Calculated properties

Calculations on a (010)-oriented Al₃As₄In surface (Cm, no. 8) (4.1 Å thick film) with DFT (LDA) yield an ionization potential of 5.56 eV.
With DFT-PBE, we obtain for a (112̄0)-oriented CaCd₂P₂ surface (P3̄m1, no. 164) (8.6 Å thick film) an ionization potential of 4.35 eV.
Calculations on a (100)-oriented HfO₂ surface (P4₂/nmc, no. 137) (7.2 Å thick film) with HSE06@PBE yield an ionization potential of 7.10 eV.
Calculations on a (112̄0)-oriented alpha-NaFeO2-type HfN₂Sr surface (9.9 Å thick film) with PW91 yield an ionization potential of 2.63 eV.
With DFT (LDA), we obtain for a two-dimensional structure of As₄OS₂Se₃ (remark: doubtful) an ionization potential of 5.44 eV.
With DFT-r2SCAN, we obtain for a (112̄0)-oriented Li₂N₂Sn surface (P3̄m1, no. 164) (8.1 Å thick film) an ionization potential of 4.43 eV.
Experimentally, HgSe (F-43m) has an ionisation energy of 5.8 eV (photoelectric threshold). With DFT-HSE06, we obtain for the (110) face of tiemannite (HgSe) (20.0 Å thick film) an ionization potential of 5.81 eV.
With PBE+D3, we obtain for a (112̄0)-oriented Al₃As₄Ga₂Sb surface (R3m, no. 160) (4.1 Å thick film) an ionization potential of 5.21 eV.
Calculations on a (010)-oriented O₄SiTi surface (Cmmm, no. 65) (9.4 Å thick film) with DFT (LDA) yield an ionization potential of 7.65 eV.
In experiments on the (001) surface of O2Ti (P42/mnm), the ionisation energy is 7.36 eV (single crystal, (001) face, photoelectron spectroscopy). With DFT-PBE, we obtain for a (001)-oriented rutile O₂Ti surface (7.3 Å thick film) an ionization potential of 5.60 eV.
With PBE0@PBE, we obtain for a (101̄0)-oriented AlInO₃ surface (P6₃/mmc, no. 194) (11.3 Å thick film) an ionization potential of 7.21 eV.
Calculations on a two-dimensional structure of orthorhombic PdS₂ (1L nanosheet) with optB88-vdW yield an ionization potential of 5.76 eV.
Calculations on a two-dimensional structure of BaF₈PbSn₂ (C2/m, no. 12) (2L) with HSE06@PBE yield an ionization potential of 6.71 eV.
With vdW-DF-C09, we obtain for a (010)-oriented NbO₅Ta surface (Cm, no. 8) (5.8 Å thick film) an ionization potential of 6.03 eV.
Calculations on a (100)-oriented CdS₂SeZn₂ surface (Imm2, no. 44) (4.0 Å thick film) with PBE+D4 yield an ionization potential of 5.83 eV.
In experiments on MgO (Fm-3m), the ionisation energy is 9.1 eV (UPS). Calculations on a (001)-oriented rock-salt MgO surface (6.4 Å thick film) with DFT-HSE06 yield an ionization potential of 6.34 eV.